| formula | space group | theory | result | lab value |
|---|---|---|---|---|
| FeNi3Ge | C2/c | DFT (r2SCAN) | site moments (Fe) 3.08 μB | - |
| EuSnP | P4/nmm | r2SCAN+rVV10 | site moments (Eu) 6.67 μB; site moments (P) -0.09 μB | - |
| Na4CuTeO6 | C2/c | r2SCAN+U | site moments (Cu) 0.66 μB | - |
| Sr6In2O | Fm-3m | DFT (r2SCAN) | site moments (In) 0.09 μB | - |
| CuZnCr4Se8 | F-43m | DFT (r2SCAN) | site moments (Cu) -0.16 μB; site moments (Cr) 2.90 μB | Cu0.5Zn0.5Cr2Se4 (alloy, Fd-3m): ordered moment = 2.49 μB (for Cr, low-temperature neutron diffraction) |
| Co2Ni3Cu | P4/mmm | DFT (r2SCAN) | site moments (Co) 2.00 μB | - |
| Al2Cr4Se9 | P-3c1 | DFT (r2SCAN) | site moments (Al) 0.04 μB | - |
| YbCmSe3 | Cmcm | r2SCAN+rVV10 | site moments (Yb) -0.64 μB; site moments (Cm) 6.75 μB | - |
| ScUTe3 | Cmcm | r2SCAN+rVV10 | site moments (Sc) 0.04 μB; site moments (U) 2.73 μB | - |
| Mo4Co3 | P6/mmm | DFT (r2SCAN) | site moments (Co) 1.67 μB | - |
| Mn4C | Pm-3m | DFT (r2SCAN) | site moments (C) -0.26 μB | - |
| K2CeInBr8 | P2/m | r2SCAN+U | site moments (Ce) 1.01 μB | - |